Computed values

Calculations on Pb₂HfNbO₆ [P4/mmm, No. 123] with DFT-r2SCAN yield a DOS near EF (about ±0.2 eV) of 0.339 states/eV per atom. With PET-OMAD-S (machine-learned potential), we obtain for CsCl-type PdLi [Pm3̄m, No. 221] (under biaxial strain of -1% in the (001) plane) an atomic volume of 13 Å³ per atom. Experimentally, unstrained PdLi (Pm-3m) has a volume of 13.19 Å³/atom (diffraction). With DFT-PBEsol, we obtain for Bi₂FeAlO₆ [R3, No. 146] (under biaxial strain of +1% in the (0001) plane) (remark: not the ground state) a net magnetization of 0.5 μB/atom. With DFT-PBEsol, we obtain for IrAl3 [P-6m2] a bulk modulus of 122 GPa. With vdW-DF-C09, we obtain for CdSiN₂ [R3m, No. 160] (keeping the ZnSiN₂ lattice) (remark: doubtful: the gap is so narrow that the bands may be crossed or inverted) a calculated electronic band gap of 0.1 eV. With DFT-PBE, we obtain for AuCu3-type ScIn3 [Pm-3m] (-0.5% biaxial strain in the (111) plane) (remark: doubtful) a DOS near EF (about ±0.2 eV) of 0.520 states/eV per atom and a mean Fermi velocity ⟨vF⟩ of 5.699 10⁵ m/s. Calculations on ordered VS₀.₂₅Se₁.₇₅ [P3m1, No. 156] with PBE+D3(BJ) yield a net magnetization of 0.3 μB/atom. Calculations on Ga₄Br₇ [R3̄m, No. 166] ((0001) biaxial strain, ε∥ = +1.5%, ε⊥ = 0) with DFT-r2SCAN yield a conduction-band effective mass of 0.63 m_e.